Calculated properties

[an optimally tuned hybrid with spin-orbit coupling] monoclinic Zn2MoO7Se (#4), r2SCAN-optimized structure: calculated E_g = 6.10 eV
[G₀W₀@r2SCAN] monoclinic Ca5B3O9F (#8), r2SCAN-optimized structure: calculated E_g = 7.34 eV
[DD-r2SCANH with spin-orbit coupling] Bi2Hg3S2Cl8 (C2/m), on the r2SCAN+rVV10 structure: calculated E_g = 4.05 eV; vs experiment: band gap = 3.26 eV (optical measurement)
[HSE06 hybrid DFT] orthorhombic TaCaO2N (#26), r2SCAN-optimized structure: calculated E_g = 2.68 eV; vs experiment: TaCaO2N (alloy, Pnma): band gap = 2.6 eV
[LC-ωPBE] Ca2Ge (Pnma), on the r2SCAN structure: calculated E_g = 4.47 eV
[RPBE] orthorhombic VPbO3Cl (#62) (remark: it relaxed far from the starting structure): calculated E_g = 2.43 eV; vs experiment: band gap = 2.25 eV (powder, diffuse reflectance)
[rev-vdW-DF2] Mg2GeSe4 (Pnma): calculated E_g = 1.29 eV; vs experiment: band gap = 2.02 eV (orthorhombic, single crystal)
[BLYP] tetragonal PdCs2Se8 (#142): calculated E_g = 1.19 eV
[DD-r2SCANH with spin-orbit coupling] orthorhombic ZnSiN2, r2SCAN-optimized structure: calculated E_g = 5.57 eV
[G₀W₀@HSE06 with spin-orbit coupling] spinel Fe2GeO4, based on the r²SCAN + U crystal structure: calculated E_g = 2.55 eV; vs experiment: optical gap = 2.3 eV (spinel, single crystal, approximate, optical absorption edge)
[LC-ωPBE] monoclinic Mo3Bi2O12 (#14), r2SCAN-optimized structure: calculated E_g = 8.67 eV; vs experiment: band gap = 2.88 eV
[HLE17] tetragonal InCsCl3 (#87), geometry optimized at the r²SCAN+rVV10 level: calculated E_g = 2.28 eV; vs experiment: optical gap = 2.9 eV (charge-ordered distorted double perovskite, 300 K, optical absorbance in diamond anvil cell)